triclinic C4H5N3O5 in P-1, No. 2 / rVV10 / cell length a 6.236 angstrom / lattice constant b 6.868 angstrom / unit cell dimension c 8.129 angstrom / ρ_calc 1.804 g/cc / mean nearest-neighbor separation 1.150 angstrom [observed: a = 6.302, b = 6.923, c = 8.233 Å (single crystal, 170 K, single-crystal X-ray diffraction, on the paper's own axes)]